Simulation summary

Compound; Space group; System; experiment; Theory; Remark; Cell volume per atom [Å^3/atom]
θ-Al2O3; C2/m; +3% uniaxial strain along [010]; unstrained Al2O3 (C2/m): volume 9.37 Å³/atom (diffraction); DFT-PBE; -; 10
SrPbRu2O6; Imm2; -; -; MACE-MPA-0 (machine-learned potential); -; 13
InAuNi; P6_3/mmc; -; -; RPBE; -; 18
PdAu2In3; Cmmm; -1% biaxial strain in the (100) plane; -; DFT-PBEsol; -; 21
Sn8C5Ge3; Pm; under 10 GPa; -; DFT (LDA); -; 17
scandium oxide; R3m; uniaxial strain ∥ [1-100]: -1%; unstrained Sc2O3 (Ia-3): volume 11.80 Å³/atom (diffraction); PET-OMat-S+D3(BJ) (machine-learned potential); -; 12
Mg7SiN6; Ibam; -1.6% biaxial strain in the (001) plane; -; DFT-PBE; -; 11
TaTiS2Te2; P-6m2; under 1 GPa; -; r2SCAN+rVV10; -; 22
HgMg7Se6Te2; Amm2; -; -; DFT-PBEsol; -; 28
InAlO3; R3m; -3% biaxial strain in the (11-20) plane; -; r2SCAN+rVV10; -; 11
Si2CGe; Pmn2_1; (001)-plane biaxial strain: -0.75%; -; GFN1-xTB (tight binding); -; 16
SiGe; C2/c; -; -; DFT-PBEsol; -; 21
GaAlO3; Pnma; -; -; MACE-MPA-0 (machine-learned potential); -; 10
barium zinc fluoride; R-3m; -; BaZnF4 (Cmc21): volume 14.72 Å³/atom (113 K, diffraction); DFT-PBEsol; -; 15
Fe5Ni; C2/m; -1.2% uniaxial strain along [010]; -; MEAM (force field); -; 12
Cu2LiNaSe2; P4mm; -; -; DFT-PBEsol; -; 17
FeMn; P4/nmm; (001)-plane biaxial strain: -1.5%; -; MEAM (force field); -; 12
Sn2P; I4_1/amd; -; -; DFT-PBEsol; -; 23
HfSSe; P6_3mc; -; -; PBE+D3(BJ); -; 23
arsenic; Cmce; -; volume 22.43 Å³/atom (diffraction); PBE+D3(BJ); -; 22
PdSn4; Ccce; -; volume 23.55 Å³/atom (diffraction); DFT-PBEsol; -; 24
PdNi3; P4/mmm; -3.6% uniaxial strain along [110]; -; DFT-PBE; -; 12
V2FeCrO8; C2/m; -; -; PBE+U; -; 13
AgCuO; Cmme; -; -; MACE-MPA-0 (machine-learned potential); doubtful: it relaxed to a cell whose proportions differ from the given one's by over 8%; 16
2H-SiC; P63mc; started as wurtzite; volume 10.34 Å³/atom (diffraction); DFT (LDA); -; 10
Zr2I3Br3; Pm; -; -; DFT (LDA); -; 32
B2 PdAl; Pm-3m; at 10 GPa; -; DFT-r2SCAN; -; 13
trigonal tellurium; P3_121; (0001)-plane biaxial strain: +2%; unstrained Te (P3121): volume 34.00 Å³/atom (diffraction); PBE+D3+SOC; -; 35
niobium pentoxide; Cmmm; -; Nb2O5 (C2/c): volume 11.91 Å³/atom (diffraction); SevenNet-0 (machine-learned potential); -; 14
Bi2SnTe4; I-4m2; -; -; DFT-PBE; -; 36
PbAs2O6; P-31m; -; -; PET-OMat-S (machine-learned potential); -; 13
tin nitride; P31c; -; -; DFT-r2SCAN; -; 17